First-principles data

GGA-PBE gives SnCO4 (space group I-4) (-2.4% biaxial strain in the (001) plane) an average volume per atom of 13.0 Å^3/atom. GGA-PBEsol gives Sr2CoAg (space group No. 123) a formation enthalpy of 0.26 eV/atom. In the lab, PdTe2 (P-3m1) at ambient pressure shows a volume of 23.90 Å³/atom (113 K, diffraction). GGA-PBE gives palladium ditelluride (PdTe2) (space group No. 205) (external pressure of 1 GPa) an average volume per atom of 25.2 Å^3/atom. When LaTe (Fm-3m) is measured, the density is 6.68 g/cm³ (cubic, theoretical density) and a = 6.43 Å (NaCl structure, X-ray powder diffraction). GGA-PBEsol gives NaCl-type lanthanum monotelluride a ρ of 6.786 g cm⁻³, a ⟨dNN⟩ of 3.195 Å, an a of 6.389 Å and an average distance from the Te site to its 6 nearest neighbors of 3.195 Å. HSE06@PBE gives a nanosheet of indium monosulfide (InS) (biaxial in-plane strain ε = +1%) a theoretical direct gap Eg,dir of 2.861 eV. LDA predicts that Ge2InGaTe5 (space group No. 156) has a density of states within about 0.2 eV of the Fermi energy of 0.339 states/eV per atom. GGA-PBE gives InAl3N4 (space group No. 156) (ε_biax = -1.5% in the (0001) plane) an E_strained − E_unstrained of 6.169 meV/atom and a direction-averaged in-plane stress σip (positive for tension) of -5.657 GPa. GGA-PBEsol predicts that GeSi6 (space group No. 160) (ε_biax = -1% in the (0001) plane) has an a of 3.827 Å, a c lattice constant of 66.51 Å, a ρ of 2.847 g cm⁻³, a ⟨dNN⟩ of 2.349 Å, a minimum distance from Ge to its nearest neighbors of 2.363 Å and a longest Ge–neighbour distance in the first coordination sphere of 2.397 Å. In experiments on unstrained BN (wurtzite, P63mc), a = 2.55 Å (300 K) and the density is 3.49 g/cm³ (296 K). GGA-PBEsol gives wurtzite boron nitride (uniaxial strain ∥ [0001]: +1%) an a of 2.541 Å, a c lattice constant of 4.247 Å, a ρ of 3.471 g cm⁻³, a ⟨dNN⟩ of 1.561 Å, a minimum distance from N to its nearest neighbors of 1.561 Å and a longest N–neighbour distance in the first coordination sphere of 1.590 Å. r²SCAN gives Rb6MnO4 (space group No. 186) a largest local spin magnetic moment μ_spin of 4.370 μB. LDA predicts that FeNiO2 (space group No. 12) (uniaxial strain ∥ [010]: +1%) (remark: doubtful: the average over energy may be far from the value at the Fermi level itself, and can even change the other way) has a density of states within about 0.4 eV of the Fermi energy of 0.815 states/eV per atom. PET-OMat-S (machine-learned potential) predicts that tin (Sn) (space group No. 194) has a frequency of the lowest Γ-point optical mode (negative values denote imaginary frequencies) of 22.55 cm⁻¹. SevenNet-0+D3(BJ) (machine-learned potential) gives MgZnAl4O8 (space group No. 216) a polycrystalline P-wave velocity of 8.740 km s⁻¹, a transverse acoustic velocity vT in polycrystalline form of 4.721 km s⁻¹ and an elastic Debye temperature θD of 739.5 K. LDA gives VReS2Se2 (space group P-6m2) (remark: doubtful) an average volume per atom of 17.5 Å^3/atom. rev-vdW-DF2 predicts that PbSiCSn (space group R3m) has a ρ of 7.385 g cm⁻³, a ⟨dNN⟩ of 2.397 Å, an a of 3.314 Å, a c lattice constant of 51.92 Å and a d_avg (Pb site to first-shell neighbours) of 3.199 Å. GGA-PBEsol gives ZnAl2SnN4 (space group Pm) a formation enthalpy of -0.71 eV/atom. LDA gives LaYBr3Cl3 (space group P-6) (+2.25% biaxial strain in the (0001) plane) (remark: doubtful) a hole conductivity effective mass (directional harmonic mean) of 1.032 m_0. PBE+U predicts that BaSrZr2O6 (space group No. 25) has an electron effective mass of 0.61 m_0. Experimentally, unstrained SiC (3C, F-43m) has a smallest direct gap of 6.0 eV (298 K). GW (G0W0 from PBE) predicts that 4H-silicon carbide (applied [11-20]–[1-100] shear of +2.4%) has a theoretical direct gap Eg,dir of 4.184 eV. GGA-PBE gives CsCl-type TiRu (remark: without LO-TO splitting) an ω_max(Γ) of 217 cm⁻¹. MACE-MPA-0 (machine-learned potential) predicts that Ni3Ag2CuSn2 (space group No. 25) (ε_biax = +2% in the (001) plane) (remark: doubtful: it relaxed to a cell whose proportions differ from the given one's by over 8%) has an average volume per atom of 15.2 Å^3/atom. GGA-PBEsol gives Na2NiO2 (space group No. 11) a ρ of 3.770 g cm⁻³, a ⟨dNN⟩ of 2.046 Å, an a of 5.417 Å, a b lattice parameter of 2.800 Å, a c lattice constant of 8.249 Å and a β (conventional cell) of 105.8 °. GGA-PBE predicts that VTaCSi (space group No. 160) (ε_biax = +1.2% in the (0001) plane) has an out-of-plane strain ε⊥ for the (0001) orientation of -1.347 %. LDA predicts that Li3Ti2Ir3B (space group No. 160) has a density of states within about 0.2 eV of the Fermi energy of 0.653 states/eV per atom and a largest local spin magnetic moment μ_spin of 0.002 μB.